First-principles data

## Ca2Pd2Zn (space group Immm), +1.8% shear strain between [010] and [100]
r2SCAN results
calculated band gap: 0.00 eV

## orthorhombic Ir-Cu-Al compound IrCuAl₂ (space group No. 67), external pressure of 3 GPa
optB88-vdW results
calculated band gap: 0.00 eV

## rhombohedral Al₂B₅N₄As₃ (space group No. 160)
SOGGA results
calculated band gap: 0.00 eV

## rhombohedral cadmium tin zinc selenide (Cd₂Sn₂ZnSe₅) (space group No. 160)
PBEsol results
calculated band gap: 0.00 eV

## orthorhombic lithium bismuth antimonide (Li₉BiSb₂) (space group No. 71), biaxial ε_∥ = -1.5%, (001) plane
GW (G0W0@r2SCAN) results
remark: doubtful: the k-mesh, or the interpolation on it, may be too coarse
calculated band gap: 1.14 eV

## tetragonal calcium cobalt silver silicide (CaCoAgSi₂) (space group No. 119)
HSE06 results
calculated band gap: 0.00 eV

## rhombohedral nickel chromium titanium selenide (NiCr₂TiSe₆) (space group No. 146)
r2SCAN results
calculated band gap: 0.00 eV

## TaGeW2Si2 (space group Amm2), on the lattice of HfGeW2Si2
PBEsol results
calculated band gap: 0.00 eV

## orthorhombic ordered Hf₀.₅Zr₀.₅V₃Ge₂ (space group No. 38), biaxial ε_∥ = -1.2%, (001) plane
HSE06 results
calculated band gap: 0.00 eV

## orthorhombic Ti-Ni-Au compound TiNi₃Au₂ (space group No. 65), fixed TiPd₃Au₂ cell
HSE06 results
calculated band gap: 0.00 eV

## rhombohedral Ti-Ni compound Ti₇Ni₆ (space group No. 166), biaxial ε_∥ = +0.75%, (0001) plane
HISS results
calculated band gap: 0.00 eV

## rhombohedral CaGe₂P₂ (space group No. 166), biaxial ε_∥ = +0.8%, (0001) plane
LDA results
calculated band gap: 0.00 eV

## C6H5I2N (space group P212121)
HSEsol+SOC results
calculated band gap: 3.72 eV

## tetragonal Nb-Mo-Co compound NbMoCo₆ (space group No. 123)
LDA+SOC results
calculated band gap: 0.00 eV

## monoclinic hafnium zirconium vanadium nitride (HfZr₂VN₄) (space group No. 8), +0.75% strain applied along the [100] axis
PBEsol results
calculated band gap: 0.00 eV

## Ag4HgGe2O7 (space group Cc)
HSE06 results
calculated band gap: 0.88 eV

## rhombohedral scandium manganese aluminum oxide (Sc₂MnAlO₆) (space group No. 146)
PBEsol+DMFT results
calculated band gap: 0.89 eV

## half-Heusler CoVGe
HSE06 results
calculated band gap: 1.64 eV

## triclinic C₆H₅ClN₂ (space group No. 2), external pressure of 6 GPa
HSE06+D3(BJ) results
calculated band gap: 3.18 eV

## rhombohedral vanadium gallium nitride (V₆GaN) (space group No. 148)
r2SCAN results
calculated band gap: 0.00 eV

## InAlP2 (space group P-4m2), at 2 GPa
GLLB-SC results
calculated band gap: 2.60 eV
measured: Al0.5In0.5P (alloy, F-43m): smallest direct gap 2.69 eV (film, 5 K)

## SiF4 (space group I-43m)
RS-DDH results
calculated band gap: 14.69 eV

## GeBi2Te4 (space group R-3m), +2% biaxial strain in the (10-10) plane
HSE06 results
calculated band gap: 1.11 eV
measured: unstrained GeBi2Te4 (R-3m): band gap 0.18 eV

## triclinic C₇H₁₆F₃NO₃S (space group No. 2)
DD-RSH-CAM results
calculated band gap: 11.38 eV

## rhombohedral rubidium copper bismuth arsenide (Rb₅CuBiAs) (space group No. 160)
HSE06 results
calculated band gap: 0.84 eV

## monoclinic cadmium tantalum nitride (Cd₂TaN₃) (space group No. 12), +1.6% strain applied along the [100] axis
M05 results
calculated band gap: 2.77 eV

## cubic Li-Ti-Rh-Sn compound LiTiRhSn (space group No. 216)
M06-SX results
calculated band gap: 1.84 eV

## MoRuIrO6 (space group P3m1), -3.6% biaxial strain in the (0001) plane, other dimensions held
MS1 results
calculated band gap: 0.00 eV

## orthorhombic platinum palladium silicide (Pt₆Pd₅Si) (space group No. 65)
HSE06 results
calculated band gap: 0.00 eV

## rhombohedral lead cadmium tin telluride (Pb₂CdSnTe₄) (space group No. 160), external pressure of 1 GPa
PBEsol results
remark: doubtful: the gap is so narrow that the bands may be crossed or inverted
calculated band gap: 0.06 eV

## tetragonal Y-Hf-Pt compound Y₄HfPt₅ (space group No. 123)
PBEsol results
calculated band gap: 0.00 eV

## seifertite (SiO₂) (space group No. 60)
DD-RSH-CAM results
calculated band gap: 10.07 eV
measured: SiO2 (phase not stated): band gap 9.0 eV (indirect)